We ran r2SCAN on cubic KCdF3 [Pm-3m] and found that its Hill-averaged Poisson ratio is 0.339, its speed of sound (longitudinal, polycrystalline) is 4.920 km s⁻¹, its polycrystalline transverse sound velocity is 2.429 km s⁻¹ and its θ_D^el is 315.7 K.
When cubic ZrBaO3 [Pm-3m] is calculated with PBEsol, the Hill-averaged Poisson ratio is 0.242, the speed of sound (longitudinal, polycrystalline) is 6.916 km s⁻¹, the polycrystalline transverse sound velocity is 4.035 km s⁻¹ and the θ_D^el is 541.4 K. When it is measured, the Poisson's ratio is 0.237 (polycrystal, 96% dense, 298 K) and the Debye temperature is 544 K (from elastic constants, ultrasonic pulse echo).
We ran optB86b-vdW on zinc-blende AlAs [F-43m] and found that its Hill-averaged Poisson ratio is 0.262, its hardness (Vickers, empirical estimate) is 5.977 GPa, its speed of sound (longitudinal, polycrystalline) is 5.807 km s⁻¹, its polycrystalline transverse sound velocity is 3.299 km s⁻¹ and its θ_D^el is 382.5 K. Experiment gives AlAs (F-43m) a Poisson's ratio of 0.3 (zincblende), a Vickers hardness of 5 GPa (zincblende), a longitudinal speed of sound of 5.7 km/s (approximate, derived from GaAs/AlAs superlattice line frequencies with elastic model, along growth axis, Raman folded acoustic phonons) and a Debye temperature of 417 K (cubic, 300 K).
We ran LDA on ordered Mg0.75Cd0.25Te [P-43m] and found that its Hill-averaged Poisson ratio is 0.358, its speed of sound (longitudinal, polycrystalline) is 3.656 km s⁻¹, its polycrystalline transverse sound velocity is 1.721 km s⁻¹ and its θ_D^el is 179.9 K.
When cubic ZrO2 is calculated with LAK, the Hill-averaged Poisson ratio is 0.306, the speed of sound (longitudinal, polycrystalline) is 8.056 km s⁻¹, the polycrystalline transverse sound velocity is 4.259 km s⁻¹ and the θ_D^el is 631.7 K. Experimentally, it has a Poisson's ratio of 0.31 (cubic, 298 K). Experimentally, ZrO2 (phase not stated) has a longitudinal speed of sound of 7020 m/s, or 7.02 km/s (ceramic, sample density 5.70 g/cm3) and a transverse speed of sound of 3660 m/s (ceramic, sample density 5.70 g/cm3).
When SnS2 [Fd-3m] is calculated with PBE, the Hill-averaged Poisson ratio is 0.227, the speed of sound (longitudinal, polycrystalline) is 4.133 km s⁻¹, the polycrystalline transverse sound velocity is 2.456 km s⁻¹ and the θ_D^el is 277.5 K.
We ran WC on rock-salt InN [Fm-3m] and found that its Hill-averaged Poisson ratio is 0.256, its speed of sound (longitudinal, polycrystalline) is 6.090 km s⁻¹, its polycrystalline transverse sound velocity is 3.488 km s⁻¹ and its θ_D^el is 496.3 K. Experimentally, InN (P63mc) has a Debye temperature of 660 K (calorimetric, fit over narrow temperature range, heat capacity Debye fit).
We ran PBEsol on AlNaCs2Cl6 [Fm-3m] and found that its Hill-averaged Poisson ratio is 0.255, its speed of sound (longitudinal, polycrystalline) is 3.580 km s⁻¹, its polycrystalline transverse sound velocity is 2.052 km s⁻¹ and its θ_D^el is 227.6 K.
When AuTi3C [Pm-3m] is calculated with optB88-vdW, the Hill-averaged Poisson ratio is 0.252, the speed of sound (longitudinal, polycrystalline) is 6.248 km s⁻¹, the polycrystalline transverse sound velocity is 3.600 km s⁻¹ and the θ_D^el is 487.4 K.
We ran PBE on W2IrAg [Pmm2] and found that its Hill-averaged Poisson ratio is 0.307, its speed of sound (longitudinal, polycrystalline) is 4.891 km s⁻¹, its polycrystalline transverse sound velocity is 2.581 km s⁻¹ and its θ_D^el is 343.2 K.
We ran r²SCAN+rVV10 on MgCr2Te4 [Fd-3m] (at 5 GPa) and found that its Hill-averaged Poisson ratio is 0.381, its speed of sound (longitudinal, polycrystalline) is 4.168 km s⁻¹, its polycrystalline transverse sound velocity is 1.828 km s⁻¹ and its θ_D^el is 208.4 K.
We ran r2SCAN on CaCl2 [Fm-3m] and found that its Hill-averaged Poisson ratio is 0.348, its speed of sound (longitudinal, polycrystalline) is 5.080 km s⁻¹, its polycrystalline transverse sound velocity is 2.451 km s⁻¹ and its θ_D^el is 280.3 K.
When InLa3C [Pm-3m] is calculated with PBE, the Hill-averaged Poisson ratio is 0.227, the speed of sound (longitudinal, polycrystalline) is 4.125 km s⁻¹, the polycrystalline transverse sound velocity is 2.451 km s⁻¹ and the θ_D^el is 263.1 K.
When ordered AlSb0.25P0.75 [P-43m] (on the lattice of Al4AsP3) is calculated with PBEsol, the Hill-averaged Poisson ratio is 0.325, the speed of sound (longitudinal, polycrystalline) is 6.877 km s⁻¹, the polycrystalline transverse sound velocity is 3.503 km s⁻¹ and the θ_D^el is 423.3 K.
When PbSc3C [Pm-3m] is calculated with RPBE, the Hill-averaged Poisson ratio is 0.180, the speed of sound (longitudinal, polycrystalline) is 5.564 km s⁻¹, the polycrystalline transverse sound velocity is 3.476 km s⁻¹ and the θ_D^el is 422.9 K.
When Al2CdSe4 [Fd-3m] (on the lattice of CdCr2Se4) is calculated with r2SCAN, the Hill-averaged Poisson ratio is 0.330, the speed of sound (longitudinal, polycrystalline) is 4.772 km s⁻¹, the polycrystalline transverse sound velocity is 2.403 km s⁻¹ and the θ_D^el is 283.8 K.